{"formula": "ScZrH4", "sg": "R-3m, No. 166", "case": "at the lattice parameters of ScTiH4", "xc": "DFT-LDA", "density of electronic states g(E) within roughly 0.2 eV on either side of the Fermi level [states/eV per atom]": 0.221}
{"formula": "ZrVN2", "sg": "P4/mmm", "xc": "DFT-LDA", "density of electronic states g(E) within roughly 0.2 eV on either side of the Fermi level [states/eV per atom]": 0.773, "⟨v_F⟩ [10⁵ m/s]": 4.265}
{"formula": "ScInAl2O6", "sg": "P-3m1, No. 164", "case": "at a pressure of 6 GPa", "xc": "TPSS", "average electron effective mass [m₀]": 0.44}
{"formula": "GeBi2Te4", "sg": "R-3m, No. 166", "case": "at a pressure of 4.5 GPa", "xc": "GFN1-xTB (tight binding)", "average volume per atom [Å^3/atom]": 26.7, "measured": "GeBi2Te4 (R-3m) at ambient pressure: volume = 29.61 Å³/atom (diffraction)"}
{"formula": "ordered Si0.125Ge0.875", "sg": "P-43m, No. 215", "xc": "GFN1-xTB (tight binding)", "average volume per atom [Å^3/atom]": 24.0}
{"formula": "Nd2MnRhO6", "sg": "P2_1/c, No. 14", "xc": "PBE+U", "average volume per atom [Å^3/atom]": 12.4}
{"formula": "ordered Sn0.5Ge0.5Se2", "case": "atomically thin sheet, both in-plane lattice constants changed by +1.2%", "xc": "DFT (PBEsol)", "electron affinity χ [eV]": 5.57}
{"formula": "LiSbS2", "sg": "I4_1/amd, No. 141", "xc": "DFT (PBEsol)", "ΔH_f [eV atom⁻¹]": -0.72}
{"formula": "FePtNi6", "sg": "P4/mmm, No. 123", "case": "biaxially strained by -0.5% in the (110) plane", "xc": "DFT (PBEsol)", "magnetic moment per atom [μB per atom]": 0.85}
{"formula": "ordered Si0.5Sn0.5", "sg": "Cm, No. 8", "xc": "DFT (PBE)", "lowest optical phonon frequency at Γ (imaginary shown as negative) [1/cm]": 28.84}
{"formula": "BaCa2Sn3O9", "sg": "P4/mmm", "case": "on the lattice of BaSr2Sn3O9", "xc": "DFT (PBEsol)", "mean NN distance [Å]": 2.200, "mean Ca-site bond distance (CN = 12) [Å]": 2.864}
{"formula": "Al4InN5", "sg": "R-3m", "xc": "DFT (PBEsol)", "average electron effective mass [m₀]": 0.48}